First-principles data

r2SCAN+rVV10 run on LiSbF6 [R-3, No. 148] finished: atomic volume = 12.0 Å^3/atom
PBE run on CsCu4Au6 [P-31m, No. 162] finished: atomic volume = 22.4 Å^3/atom
r2SCAN+U run on YCoO3 [P21/m] finished: atomic volume = 11.4 Å^3/atom
r2SCAN run on LuNi2Ge2 [I4/mmm] finished: atomic volume = 15.4 Å^3/atom
r2SCAN run on SrNi12B6 [R-3m, No. 166] finished: atomic volume = 10.1 Å^3/atom; vs measured: volume 10.42 Å³/atom (diffraction)
PBE run on LaMgNi4 [F-43m] finished: atomic volume = 15.2 Å^3/atom
r2SCAN run on YNi2 [Fd-3m] finished: atomic volume = 15.1 Å^3/atom; vs measured: volume 15.26 Å³/atom (diffraction)
r2SCAN run on Li3GdSi2 [P-3m1, No. 164] finished: atomic volume = 18.0 Å^3/atom
r2SCAN+rVV10 run on Mn2TeI2 [P-3m1] finished: atomic volume = 35.4 Å^3/atom
r2SCAN+rVV10 run on rhombohedral Al4C3 [R-3m] finished: atomic volume = 11.4 Å^3/atom; vs measured: volume 11.42 Å³/atom (diffraction)
r2SCAN run on Ca3Si4 [Immm, No. 71] finished: atomic volume = 22.3 Å^3/atom
r2SCAN+rVV10 run on LiMgCl3 [P21/m, No. 11] finished: atomic volume = 20.0 Å^3/atom
r2SCAN run on CsLiTl2O4 [R3m, No. 160] finished: atomic volume = 15.7 Å^3/atom
HSE06+D3 run on ZnScON [P3m1] finished: atomic volume = 11.2 Å^3/atom
r2SCAN run on Zr4Nb3C3N5 [Cm] finished: atomic volume = 12.4 Å^3/atom
r2SCAN+rVV10 run on BaPd [Cmcm] finished: atomic volume = 29.8 Å^3/atom